We ran PBEsol+SOC on AgMn2GaSe4 (space group I-42m) (remark: not the ground state) and found that its net spin moment is 1.2 Bohr magnetons per atom.
When SnBr<sub>2</sub> (space group C2/m) (at 2 GPa) is calculated with r2SCAN+rVV10 (remark: without LO-TO splitting), the highest Γ-point phonon frequency is 169 cm^-1.
When SnSe<sub>2</sub> (space group R-3m) (at 6 GPa) is calculated with LDA, the volume is 22 Å³ per atom. Measurements on SnSe2 (P-3m1) at ambient pressure find a volume of 25.73 Å³/atom (diffraction).
When CaCdF<sub>4</sub> (space group P4/mmm) is calculated with GGA-PBEsol, the maximum phonon frequency at Γ (simulation cell) is 393.6 cm^-1 and the formation energy referenced to the Fm-3m phases of CaF<sub>2</sub> and CdF<sub>2</sub> is 2.369 meV per atom.
When ZrAl2Ga (space group P4/mmm) is calculated with GGA-PBEsol, the B<sub>0</sub> is 106 GPa.
We ran HSE on Ca2Si (space group Fm-3m) and found that its calculated E<sub>g</sub>^dir is 1.070 eV. As measured, Ca2Si (Pnma) has a band gap of 0.9 eV (298 K, from conductivity slope or optical absorption edge, not stated which).
When Ni<sub>4</sub>GaGe<sub>3</sub> (space group Im-3m) is calculated with HSE, the B<sub>0</sub> is 157 GPa.
When rocksalt TiC (under uniaxial strain of +1.5% in the [001] direction) is calculated with AM05, the resistivity–mean free path product in the basal plane is 23.33 10⁻¹⁶ Ω m², the ρλ figure of merit for c-axis transport is 23.03 10⁻¹⁶ Ω m², the elastic strain energy is 3.172 meV per atom and the applied uniaxial stress (σ > 0 for tension) is 6.954 GPa.
We ran GGA-PBEsol on Y<sub>2</sub>AgAu<sub>3</sub>In<sub>2</sub> (space group P-4m2) and found that its v<sub>L</sub> (polycrystal) is 3.482 km s⁻¹, its polycrystalline transverse sound velocity is 1.517 km s⁻¹ and its Debye temperature from elastic constants is 186.7 K.
We ran GGA-PBEsol on Ge<sub>3</sub>Si<sub>4</sub>C<sub>7</sub> (space group R3m) and found that its polycrystalline transverse sound velocity is 6.157 km s⁻¹ and its Debye temperature from elastic constants is 908.1 K.
We ran SOGGA on LiTlCl<sub>2</sub> (space group Cmcm) ((010) plane strained biaxially by +1.5%) and found that its mean high-frequency relative permittivity is 3.654 and its directionally averaged long-wavelength refractive index is 1.912.
We ran PET-OMat-S (machine-learned potential) on Al<sub>5</sub>N<sub>4</sub>As (space group Imm2) and found that its Hill shear modulus is 90.43 GPa, its Hill Young's modulus E<sub>H</sub> is 225.2 GPa, its Poisson's ratio (Voigt–Reuss–Hill average) is 0.245, its empirical-model Hv is 13.65 GPa, its v<sub>L</sub> (polycrystal) is 8.660 km s⁻¹ and its polycrystalline transverse sound velocity is 5.032 km s⁻¹.
When AgAu<sub>2</sub>Cu<sub>5</sub> (space group Cmmm) is calculated with HSE, the density of states within about 0.4 eV of the Fermi energy is 0.219 states/eV per atom, the maximum phonon frequency at Γ (simulation cell) is 198.4 cm^-1 and the formation energy referenced to the Cmmm phases of Au<sub>3</sub>Cu<sub>5</sub> and Ag<sub>3</sub>Cu<sub>5</sub> is -15.20 meV per atom.
When SrMgAg2Zn2 (space group P-3m1) is calculated with GGA-PBEsol (remark: without LO-TO splitting), the highest Γ-point phonon frequency is 215 cm^-1.
We ran Stillinger-Weber (force field) on zincblende ZnSe (space group F-43m) and found that its volume is 23 Å³ per atom. In the lab, it shows a volume of 22.76 Å³/atom (diffraction).
We ran optB88-vdW on PtSeTe (space group P-3m1) (-2.25% uniaxial strain along [1-100]) and found that its min. optical phonon freq. at Γ (imag. as negative) is 33.81 cm^-1.